GGA-PBE run on AlGa5Se3S3, neutral selenium-on-gallium antisite defect (Se_Ga) (next to 1 Al, 2 S and 1 Se) in a sheet, supercell size: 36 atoms (remark: doubtful) finished: VBM depth below vacuum = 5.61 eV
HSE06@PBE run on AsPTe3 in C2/m, No. 12, two-dimensional structure, 1-layer slab finished: VBM depth below vacuum = 4.70 eV
GGA-PBEsol run on Cs2GeF6 (cesium hexafluorogermanate) in Fm-3m, No. 225, (110) face, 13.0-Å-thick slab finished: VBM depth below vacuum = 8.06 eV
GGA-PBEsol run on GaS (gallium(II) sulfide), two-dimensional structure finished: VBM depth below vacuum = 6.26 eV
GGA-PBE run on SiO2 in I-4, (110) surface, 18.8 Å film finished: VBM depth below vacuum = 8.10 eV [lab value: SiO2 (amorphous): ionisation energy 9.4 eV]
GGA-PBEsol run on SnSiO4 in Cmmm, (010) surface, 6.4 Å film finished: VBM depth below vacuum = 7.57 eV
PW91 run on rutile TiO2 in P42/mnm, (110) surface, 9.6 Å film finished: VBM depth below vacuum = 7.26 eV [lab value: ionisation energy 8.2 eV ((110) face)]
GGA-PBEsol run on ordered In0.25Ga0.25Al0.5P(11-20) in R3m, No. 160, 5.9-Å-thick slab finished: VBM depth below vacuum = 5.55 eV
HSE06@PBE run on hexagonal cadmium selenide(10-10), 7.5-Å-thick slab finished: VBM depth below vacuum = 6.21 eV [lab value: CdSe (wurtzite, P63mc): ionisation energy 6.62 eV (photothreshold)]
HSE run on ordered Mg0.75Zn0.25O(010) in C2/m, No. 12, 4.5-Å-thick slab finished: VBM depth below vacuum = 5.20 eV
r²SCAN run on antifluorite magnesium stannide(111) in Fm-3m, No. 225, 11.7-Å-thick slab finished: VBM depth below vacuum = 3.45 eV
GGA-PBE run on KYF4 (potassium yttrium tetrafluoride), (11-20) surface slab, thickness ≈ 8 Å, indices referred to the ordered cell, Na substituted for the outermost K finished: VBM depth below vacuum = 7.93 eV
HSE run on ordered In0.4Ga0.6As0.8Sb0.2(11-20) in R3m, No. 160, 8.4-Å-thick slab finished: VBM depth below vacuum = 5.24 eV
r²SCAN run on rocksalt magnesium oxide(001), 4.2-Å-thick slab finished: VBM depth below vacuum = 5.54 eV [lab value: MgO (Fm-3m): ionisation energy 6.7 eV (MIES)]
LDA run on SnPtS4 (tin platinum sulfide), two-dimensional structure finished: VBM depth below vacuum = 6.27 eV
GGA-PBEsol run on ordered Zr0.5Ti0.5O2(100) in Pmn21, No. 31, 7.8-Å-thick slab finished: VBM depth below vacuum = 7.37 eV